DFT results

Formula	Space group	Theory	Volume [Å³/atom]	experiment
rock salt LaSb	-	PBEsol	34	volume 34.35 Å³/atom (diffraction)
perovskite Ti3AlC	-	r²SCAN	14	-
CaGeO3	No. 167	rSCAN	14	CaGeO3 (Pnma): volume 10.32 Å³/atom (diffraction)
TiSiO4	No. 216	PET-OMAD-S (machine-learned potential)	21	-